Q: What does HSE06+D3 give for Hg₅Te₄Se in No. 160?
A: The mean atomic volume is 32 Å^3/atom.

Q: What does r2SCANh give for SrIn₂S₄ in No. 70?
A: The total (electronic + ionic) dielectric constant is 10.

Task: estimate the DFT (r2SCAN) result for Li3BN2 in P42/mnm.
Answer: bulk modulus K 75 GPa

Q: What does r2SCAN+U give for Sr2V3O9 in Cc?
A: The shear modulus μ is 40 GPa and the Young's modulus of elasticity is 104 GPa.

Task: estimate the r2SCAN with the gap of HSE06, with independent particles result for MgHfN₂ in No. 141.
Answer: maximum refractive index over all polarization directions at a wavelength of 1310 nm 2.66

Q: What does DFT (r2SCAN) give for Ti₃VS₆ in No. 148?
A: The shear modulus μ is 56 GPa and the Young's modulus of elasticity is 133 GPa.

Task: estimate the DFT (r2SCAN) result for Zn₂VN₃ in No. 36.
Answer: κ_L along the highest-κ direction at room temperature (r2SCAN, BTE) 28.63 W m-1 K-1 and κ_L/κ_L,bulk for a grain size of 50 nm (r2SCAN, 300 K) 24.4 %

Q: What does r2SCAN, for the best-conducting or the mean polarisation give for kagome Fe3Sn2 in R-3m (remark: above a zero of ε1 at 3.04 eV that is too damped to count)?
A: The lowest plasmon energy for the most conductive or the average polarisation is 15.73 eV.

Task: estimate the DD-r2SCANH result for Mg₆SiO₈ in No. 225.
Answer: offset of the lowest direct gap above the band gap computed with DD-r²SCANH 0.02 eV

Task: estimate the DFT (r2SCAN) result for Zr₃PbO in No. 63.
Answer: r2SCAN resistivity of a square wire of width 8 nm at room temperature 121.1 micro-ohm cm

Task: estimate the rev-vdW-DF2 result for LiAlSnS₄ in No. 82.
Answer: heat of formation -0.9 eV/atom

Task: estimate the the Boltzmann equation for a metal (r2SCAN, scaled by Ziman's formula, with PBEsol's spin-orbit correction) result for HfTe in No. 129.
Answer: Ziman resistivity ρ_e-ph at T = 77 K (r²SCAN plus SOC correction, if any) 22.74 micro-ohm cm

Q: What does an independent-particle absorption spectrum (r2SCAN+rVV10, shifted to HSE06's gap) give for Cu₂HgSiS₄ in No. 121?
A: The calculated absorption onset relative to the band gap is 0.03 eV, the birefringence Δn at 589 nm is 0.222 and the real part of the complex refractive index at 589 nm is 3.01.

Q: What does DFT (r2SCAN) give for Zr₅Rh₂In₄ in No. 55?
A: The shear modulus μ is 60 GPa and the Young's modulus of elasticity is 153 GPa.

Q: What does DFT (r2SCAN) give for GdNi₃(101̄1) in No. 166?
A: The work function φ is 3.1 eV.

Task: estimate the r2SCANh result for Mn5PdS8 in F-43m.
Answer: calculated bandgap energy 0.0 eV

Task: estimate the DD-r2SCANH with spin-orbit coupling result for LiLa(CN₂)₂ in No. 11.
Answer: offset of the lowest direct gap above the band gap computed with DD-r²SCANH 0.11 eV

Task: estimate the DFT (r2SCAN) result for CaCrO3 in Pnma.
Answer: volumetric mass density 4.45 g cm⁻³, formation energy with respect to competing phases 32 meV atom⁻¹ and atomization energy per atom 5.49 eV/atom

Task: estimate the r2SCAN, quasi-harmonic to first order result for Ca₃SiO₅ in No. 186.
Answer: α_V/3 at room temperature (r2SCAN) 10.0 ×10⁻⁶ K⁻¹, average linear thermal expansion coefficient from 300 to 1000 K calculated with r2SCAN 11.5 ×10⁻⁶ K⁻¹, mode-averaged Grüneisen parameter at room temperature calculated with the r²SCAN functional 1.32 and α_V B_T (300 K, r²SCAN) 2.98 MPa/K

When Ti (P63/mmc) is measured, the work function is 4.33 eV.
Task: estimate the DFT (r2SCAN) result for alpha-Ti(101̄0).
Answer: work function φ 3.9 eV

Q: What does DFT (r2SCAN) give for LiNb₂O₅ in No. 9?
A: The mean atomic volume is 12 Å^3/atom.

Experiment gives As4S4 (realgar, P21/c) a density of 3.48 g/cm³.
Q: What does r2SCAN+rVV10 give for As₄S₄ in No. 15?
A: The volumetric mass density is 3.54 g cm⁻³, the formation energy with respect to competing phases is -8 meV atom⁻¹ and the atomization energy per atom is 3.23 eV/atom.

Task: estimate the DFT (r2SCAN) result for Mn₂CoSn₃(110) in No. 65.
Answer: work function φ 4.3 eV

Q: What does HSEsol give for Na2PbBr4 in Cmmm?
A: The total (electronic + ionic) dielectric constant is 10.